With TPSS, we obtain for Zn3Ga2O6 (space group R3m) (+4.5% shear strain between [11-20] and [1-100]) a theoretical smallest direct gap of 0.884 eV.
With PBEsol, we obtain for BaSr2Ti3O9 (space group P-3m1) a mean electron mass of 0.55 electron masses.
With SevenNet-0 (machine-learned potential), we obtain for LiCSe2 (space group P21/c, monoclinic) (remark: doubtful: it relaxed to a cell whose proportions differ from the given one's by over 8%; without LO-TO splitting) a top optical phonon of 1378 cm⁻¹.
With LDA, we obtain for Sr2NbWO6 (space group P4/m, tetragonal) a density of states within about 0.2 eV of the Fermi level of 0.227 states/eV per atom.
With PBE, we obtain for TaNb5Co10C4 (space group P4/m, tetragonal) an energy of formation of -0.04 eV per atom.
With PET-MAD-S 1.6 (machine-learned potential), we obtain for Cu3BrI2 (space group Cc, monoclinic) a shear modulus (Hill average) of 13.57 GPa, a Young's modulus (Hill average) of 37.17 GPa, a highest zone-centre vibration of the computed cell of 161.6 cm⁻¹ and an energy relative to the Imm2 order of -0.242 meV/atom.
Calculations on Rb2Ca2AsSb (space group P4mm) (+1% biaxial strain in the (001) plane) with MACE-MPA-0 (machine-learned potential) yield an energy relative to the unstrained cell of 0.779 meV/atom and a mean in-plane stress, positive in tension of 0.329 GPa.
Calculations on Pb3S2Se (space group I4/mmm) with PBE yield a volume of 28.1 Å³ per atom.
With LDA, we obtain for theta-CuGa2 (space group P4/mmm, tetragonal) a lowest optical phonon at the zone centre (negative if imaginary) of 75.30 cm⁻¹.
Calculations on Ca5Ni9As7 (space group P-6, hexagonal) with PBE yield a largest spin moment on one atom of 0.000 μB.
With TPSS, we obtain for 3C-AlN a bulk modulus of 201 GPa. As measured, AlN (wurtzite, P63mc) has a bulk modulus of 210 GPa (derived from measured elastic constants).
Calculations on a 2D sheet of HfSnS2Se2 with r2SCAN (remark: doubtful) yield an electron affinity of 6.13 eV.
With PBEsol, we obtain for ZrW3O8 (space group P1) a density of states within about 0.4 eV of the Fermi level of 0.408 states/eV per atom.
With rev-vdW-DF2, we obtain for WMoTe4 (space group P-6m2, hexagonal) (external pressure of 3 GPa) a lattice constant a of 3.501 Å, a lattice constant c of 13.61 Å, a density of 9.083 g/cm³, a mean distance to the nearest neighbour of 2.726 Å, a shortest distance from W to its first shell of neighbours of 2.729 Å and a longest distance from W to its first shell of neighbours of 2.729 Å.
Calculations on wurtzite ZnSe (space group P63mc, hexagonal) with PBEsol yield a density of 5.358 g/cm³, a mean distance to the nearest neighbour of 2.439 Å, a lattice constant a of 3.977 Å, a lattice constant c of 6.533 Å and a mean distance from the Zn site to its 4 nearest neighbours of 2.440 Å. As measured, ZnSe (P63mc) has a density of 5.266 g/cm³ (wurtzite) and a = 4, c = 6.54 Å (wurtzite, 300 K).
Calculations on CdPbO2 (space group P21/m) with mBJ yield a mean electron mass of 0.44 electron masses.
With WC, we obtain for In2Al4Sb3As3 (space group Cm, monoclinic) a mean electron mass of 0.05 electron masses.
With PBEsol, we obtain for Cd4HgS5 (space group P3m1, trigonal) (+0.8% [0001] uniaxial strain) a lattice constant a of 4.128 Å, a lattice constant c of 33.93 Å, a density of 5.378 g/cm³, a mean distance to the nearest neighbour of 2.531 Å, a shortest distance from Hg to its first shell of neighbours of 2.544 Å and a longest distance from Hg to its first shell of neighbours of 2.550 Å. In experiments on unstrained Cd4HgS5 (phase not stated), the density is 5.492 g/cm³ (orthorhombic, X-ray density from lattice parameters).
With PET-OMat-S (machine-learned potential), we obtain for TiReS2Se2 (space group P-6m2, hexagonal) (remark: doubtful: it includes the strain energy of another functional's geometry) an energy of formation of -0.61 eV per atom.
Calculations on NaLaS2 (space group R-3m, rhombohedral) (external pressure of 4.5 GPa) with PBE+D3 yield a bulk modulus of 61 GPa.
Calculations on CSi9 (space group Cm, monoclinic) (-2.4% [001] uniaxial strain) with rSCAN (remark: doubtful: the gap is so narrow that the bands may be crossed or inverted) yield a theoretical smallest direct gap of 0.275 eV.
Calculations on W3MoSe8 (space group Pmm2, orthorhombic) with PBE0@PBE yield a theoretical smallest direct gap of 2.216 eV.
With PBE, we obtain for Hg3S2Se (space group Cm, monoclinic) a volume of 28.3 Å³ per atom.
Calculations on ZrPtS4 (space group P2/m) (+1.2% uniaxial strain along [010]) with MACE-MPA-0+D3(BJ) (machine-learned potential) yield a volume of 20.4 Å³ per atom.
With PBE, we obtain for a 2D sheet of PbO an electron affinity of 2.02 eV.
Calculations on La3Al (space group Pm-3m, cubic) (in the La3In lattice) with PBE yield a density of states within about 0.2 eV of the Fermi level of 1.454 states/eV per atom and a mean Fermi velocity of 2.894 10⁵ m/s.
Calculations on FeCoPt2 (space group I-4m2) (on the lattice of FeCoNi2) with r2SCAN yield a density of states within about 0.2 eV of the Fermi level of 0.561 states/eV per atom, a mean Fermi velocity of 3.812 10⁵ m/s, a spin polarisation near the Fermi level of -29.60 % and a largest spin moment on one atom of 2.885 μB.
With PBE+D3(BJ), we obtain for HfSnS4 (space group P-3m1) (+2.4% biaxial strain in the (0001) plane, other dimensions held) a mean distance to the nearest neighbour of 2.584 Å, a shortest distance from Sn to its first shell of neighbours of 2.599 Å and a longest distance from Sn to its first shell of neighbours of 2.599 Å.
Calculations on Mn3Ta4O13 (space group Cm) with r2SCAN yield a net moment of 0.25 μB per atom.
With PBE, we obtain for TiSiO4 (space group Pmn21, orthorhombic) a density of 4.141 g/cm³, a mean distance to the nearest neighbour of 1.836 Å, a lattice constant a of 2.828 Å, a lattice constant b of 8.979 Å, a lattice constant c of 4.419 Å and a mean distance from the Ti site to its 6 nearest neighbours of 1.958 Å.
With r2SCANh, we obtain for WMoSe4 (space group P-6m2, hexagonal) a theoretical band gap of 1.34 eV. Experiment gives Mo0.5W0.5Se2 (monolayer, P63/mmc) an optical gap of 1.65 eV (monolayer, 12 K, photoluminescence).
With LDA, we obtain for YSc2Al2N5 (space group R3m, rhombohedral) (remark: doubtful: it includes the strain energy of another functional's geometry) an energy of formation of -2.08 eV per atom.